Computed values

Ag4Cd8Tl4S15Cl (Cm, monoclinic); r²SCAN (remark: doubtful); largest spin moment on one atom 0.021 μB
zirconium(IV) selenide (R-3m, rhombohedral), nanosheet, 4 layers; N12-SX; ionization energy 6.0 eV; vs measured: ZrSe2 (P-3m1): ionisation energy = 6.12 eV (single crystal, (001) face, photoemission)
wolframite-type NiMoO4 (P2/c), Pt substituting for Mo, 1 in 4; GGA-PBEsol; lattice constant a 4.432 Å; lattice constant b 5.516 Å; lattice constant c 4.913 Å; mean distance from the doped site to its 6 nearest neighbours 1.997 Å; change in volume per atom -2.247 %
Hf3NbO (R-3m); OFR2; density of states within about 0.4 eV of the Fermi level 0.642 states/eV per atom
VSnS4 (Imma, orthorhombic), Va_V^×, 36-atom cell; HSE; net spin moment of the cell 1 μB; largest spin moment on one atom 1.012 μB
Cr4CuTe8 (F-43m, cubic); HSE; density of states within about 0.4 eV of the Fermi level 0.289 states/eV per atom; spin polarisation near the Fermi level 3.21 %; largest spin moment on one atom 3.339 μB
BaRu2BP (I4mm, tetragonal); GGA-PBEsol; elastic constant C33 108.2 GPa; elastic constant C44 29.79 GPa; Poisson's ratio (Hill average) 0.266; longitudinal speed of sound in a polycrystal 4.875 km/s; transverse speed of sound in a polycrystal 2.752 km/s; elastic Debye temperature 346.3 K
TiV5Mo2 (I4/mmm, tetragonal); HSE; volume 14 Å³/atom
calcium orthosilicate(001) slab (C2/c, monoclinic), 8.9 Å film; r²SCAN; electron affinity 2.2 eV
IrNi3Ge2 (Pmc21, orthorhombic); HSE; density of states within about 0.4 eV of the Fermi level 0.221 states/eV per atom
MnFe2CoNi2(110) slab (P4mm, tetragonal), 3.5 Å film; PET-OMat-S (machine-learned potential); surface energy 2.3 J/m2
Nb6FeSn (Pm-3, cubic), Zn_Fe, 1 in 4; GGA-PBEsol; lattice constant a 5.155 Å; mean distance from the doped site to its 12 nearest neighbours 2.902 Å; change in volume per atom 0.811 %
InGa4Al(100) slab (C2/m, monoclinic), 10.2 Å film; r²SCAN; work function 4.2 eV
Ca2ScSbO6(010) slab (P21/c, monoclinic), 11.3 Å film; LDA (remark: doubtful: it includes the strain energy of another functional's geometry); surface energy 1.6 J/m2
Y2ScN3 (Cmc21, orthorhombic), H_i^×, 36-atom cell, from the pure elements; r²SCAN; defect formation energy 1.1 eV
LiBaBi (P63/mmc), (11-20) surface, 7.5 Å film; revTPSS (remark: doubtful: it includes the strain energy of another functional's geometry); surface energy 0.7 J/m2
KNa2Au3AsP (R3m, rhombohedral); SG4; bulk modulus 34 GPa
SnW2MoS8 (Pmm2, orthorhombic), In_W (site 1 of 2), 1 in 4; r2SCAN+D3(BJ); density of states within about 0.4 eV of the Fermi level 0.382 states/eV per atom
Fe4Rh5Zn (P4/mmm, tetragonal); WC; density of states within about 0.2 eV of the Fermi level 0.779 states/eV per atom; spin polarisation near the Fermi level -67.64 %; largest spin moment on one atom 3.105 μB
tantalum(IV) oxide (I41/a, tetragonal), Nb_Ta, 1 in 8; r2SCANh; theoretical widest gap near the Fermi level 2.075 eV; theoretical gap between filled and empty levels 0.830 eV; vs measured: TaO2 (P42/mnm): band gap = 0.3 eV (film, spectroscopic ellipsometry)
RhPt4Cu7 (P-3m1, trigonal), Ag_Pt (site 1 of 2), 25% Ag; rSCAN; density of states within about 0.4 eV of the Fermi level 0.480 states/eV per atom
Y2Pd3ZnSi4 (P-4m2, tetragonal), Co_Pd (4-fold site), 1 in 12; GGA-PBEsol; density of states within about 0.4 eV of the Fermi level 0.361 states/eV per atom
In2Sn7 (P-31m), (10-10) surface, 9.8 Å film; GGA-PBEsol; work function 3.9 eV
LaFI2, Ba substituting for La in a sheet, 1 in 9; r2SCAN+rVV10; theoretical widest gap near the Fermi level 3.070 eV; theoretical gap between filled and empty levels 0.000 eV
MnAl2 (Fddd, orthorhombic), C_i^×, 24-atom cell; r²SCAN (remark: doubtful); largest shift of a host atom 0.165 Å
In3Ga3STe5 (Cm, monoclinic), nanosheet, 2 layers; LDA; theoretical band gap 0.9 eV
CsCl-type nickel monoaluminide, Sb_Al, 1 in 16; PBEsol+DMFT; largest lasting moment of a d shell in the paramagnet 0.044 μB; largest instantaneous moment of a d shell 0.931 μB
rutile HfO2 (P42/mnm); r²SCAN; shear modulus (Hill average) 108.7 GPa; Young's modulus (Hill average) 281.2 GPa; elastic constant C11 285.0 GPa; elastic constant C12 199.9 GPa; elastic constant C13 153.8 GPa; elastic constant C44 109.3 GPa; vs measured: HfO2 (P21/c): shear modulus = 109.2 GPa (powder, sonic resonance at room temperature); HfO2 (monoclinic, P21/c): Young's modulus = 240 GPa (298 K)
Pb2SnS3 (Immm), (001) surface, 6.2 Å film; r²SCAN (remark: doubtful); work function 3.7 eV
HfZr2TaN4 (P-6m2), neutral Zr-on-Hf antisite, 32-atom cell, from the pure elements; r2SCAN+SOC (remark: doubtful: it includes the strain energy of another functional's geometry); defect formation energy 0.0 eV
Pb4Sn4Se2SbTe5 (R3m, rhombohedral), middle pair; HSE; theoretical gap between filled and empty levels 0.000 eV
Hf6TiN7 (I4/mmm); GGA-PBEsol; energy of formation -1.9 eV/atom